DFT results

| crystal | symmetry | measured | theory | formation energy [eV/atom] |
|---|---|---|---|---|
| rhombohedral KPZn | R-3m | - | r2SCAN+rVV10 | -0.47 |
| hexagonal Ba3MgN | P63/mmc | - | r2SCAN+rVV10 | -0.42 |
| BiSeI | P3m1 | BiSeI (Pnma): formation enthalpy -103 kJ/mol, or -0.355 eV per atom (at 298 K, by electromotive force measurements) | r2SCAN+rVV10 | -0.48 |
| monoclinic Lu2Mn13O16 | C2/m | - | r2SCAN+U | -2.24 |
| orthorhombic InO8Sb2Tl | Imm2 | - | r2SCAN+rVV10 | -1.49 |
| Tl4TiS4 | Cc | - | PBE | -0.74 |
| monoclinic ytterbium orthotantalate (YbTaO4) | C2/c | - | r²SCAN | -3.36 |
| LaFeTh2N5 | I4/mcm | - | r²SCAN | -1.33 |
| hexagonal B2Ir3La | P6/mmm | - | PBEsol | -0.65 |
| monoclinic sodium metaborate (NaBO2) | P21/c | NaBO2 (R-3c): formation enthalpy -975.7 kJ/mol, or -2.528 eV/atom (298 K) | r2SCAN+rVV10 | -2.42 |
| orthorhombic Cs3NaO16Pb7 | Cmcm | - | r2SCAN+rVV10 | -1.19 |
| tetragonal S4Yb2Zr | I4/mmm | - | BEEF-vdW | -1.84 |
| monoclinic Cu11O6 | C2/m | - | r²SCAN | -0.48 |
| Na(BH4)2 | P-3m1 | - | r²SCAN | 0.05 |
| rorisite (CaClF) | P4/nmm | - | r²SCAN | -3.52 |
| Lu3BO6 | P21/c | - | r²SCAN | -3.48 |